- ScIrFeB<sub>2</sub> in I-4m2, no. 119: PBEsol+DMFT theoretical band gap 0.00 eV
- NbVO<sub>5</sub> in P4/nmm, no. 129: HSE theoretical band gap 3.05 eV
- cubic SrTiO3 in Pm-3m, +1.5% shear strain between [001] and [110]: HSE theoretical band gap 3.29 eV [lab value: unstrained SrTiO3 (Pm-3m): band gap 3.2 eV (powder, photoelectrochemical photocurrent spectrum)]
- chromium sulfide bromide in Pmmn, no. 59, using the CrSCl cell parameters: PBEsol+DMFT theoretical band gap 1.05 eV [lab value: unstrained CrSBr (FeOCl type, Pmmn): band gap 1.5 eV (electronic gap, approximate)]
- beta-magnesium molybdate, uniaxial [100] strain of +4.5%: r²SCAN theoretical band gap 3.95 eV [lab value: unstrained MgMoO4 (C2/m): band gap 4.97 eV (single crystal, optical absorption edge)]
- MnLi<sub>2</sub>SiTe<sub>4</sub> in I-42m, no. 121, using the MgLi<sub>2</sub>SiTe<sub>4</sub> cell parameters: r²SCANh theoretical band gap 1.70 eV
- Fe4PtPdNi2 in Cmmm, at 5 GPa: HSE theoretical band gap 0.00 eV
- WMo<sub>5</sub>N<sub>3</sub> in P3m1, no. 156, biaxially strained by +2% in the (0001) plane: r²SCAN theoretical band gap 0.00 eV
- Pt<sub>3</sub>AgZn<sub>2</sub> in P4/mmm, no. 123: HSE theoretical band gap 0.00 eV
- Y<sub>2</sub>Au<sub>2</sub>ZnHg<sub>2</sub> in P-1, no. 2, P-1-ordered, unlike-pair fraction 75%: HSE theoretical band gap 0.00 eV
- Ti<sub>2</sub>Rh<sub>2</sub>Co<sub>2</sub>ZnAl in Imma, no. 74: PBEsol+DMFT theoretical band gap 0.00 eV
- RbInAsH in P63mc: HSE theoretical band gap 1.50 eV
- CuCd<sub>2</sub>GaS<sub>4</sub> in I-42m, no. 121, uniaxial [001] strain of -1%: PBEsol0 theoretical band gap 2.49 eV
- TlInBiH in P3m1, no. 156: HSE theoretical band gap 0.46 eV
- Pb<sub>3</sub>P<sub>2</sub>O<sub>8</sub> in C2/m, no. 12: r²SCAN+rVV10 theoretical band gap 3.82 eV
- Pd<sub>2</sub>CrTe<sub>4</sub> in C2/m, no. 12, +−+− spin arrangement: HSE theoretical band gap 0.00 eV
- CdInAsS in R3m, no. 160: HSE theoretical band gap 0.91 eV
- CdZn3S3Se in P3m1: DFT-LDA theoretical band gap 0.72 eV
- HfTiMoPd in P4mm, +1.2% biaxial strain in the (001) plane: GGA-PBEsol theoretical band gap 0.00 eV
- Na<sub>3</sub>Mn<sub>2</sub>AsO<sub>6</sub> in C2/m, no. 12, using the Na<sub>3</sub>Mn<sub>2</sub>SbO<sub>6</sub> cell parameters: r²SCAN theoretical band gap 1.01 eV
- Ca3FeNb2O9 in P-3m1: AM05 theoretical band gap 0.00 eV
- Hf<sub>3</sub>FeIr<sub>2</sub> in P4/mmm, no. 123, biaxially strained by -2.4% in the (001) plane: PBEsol+DMFT theoretical band gap 0.00 eV
- Zn5STe4 in Imm2: evGW@r²SCAN theoretical band gap 2.51 eV
- Cd3ZnS2Te2 in R3m, -1% biaxial strain in the (0001) plane: HSE theoretical band gap 0.91 eV
- chalcopyrite CuBSe<sub>2</sub>, biaxially strained by -1.5% in the (001) plane: GLLB-SC theoretical band gap 2.83 eV
- MnAsSiO in Pmma: MS-B86bl (remark: not the ground state) theoretical band gap 0.00 eV
- β-berlinite (aluminum phosphate), biaxially strained by +1% in the (0001) plane: HSE06@PBE theoretical band gap 7.44 eV [lab value: unstrained AlPO4 (phase not stated): optical gap 8.1 eV]
- Rh<sub>4</sub>Au<sub>2</sub>Ni<sub>5</sub> in P-1, no. 2: DFT-LDA theoretical band gap 0.00 eV
- TiCo in Pm-3m, no. 221, uniaxial [111] strain of -3.6%: HSE12s (remark: doubtful) theoretical band gap 0.00 eV [lab value: unstrained TiCo (Pm-3m): band gap 0 eV (a metal, no gap)]
- Ge<sub>2</sub>Sn<sub>3</sub>ZnO<sub>6</sub> in P4mm, no. 99: r²SCANh theoretical band gap 1.42 eV
- Sr2CuO2I in R-3m: HSE theoretical band gap 4.09 eV
- perovskite potassium zinc fluoride in Pm-3m, no. 221: GGA-PBEsol theoretical band gap 3.62 eV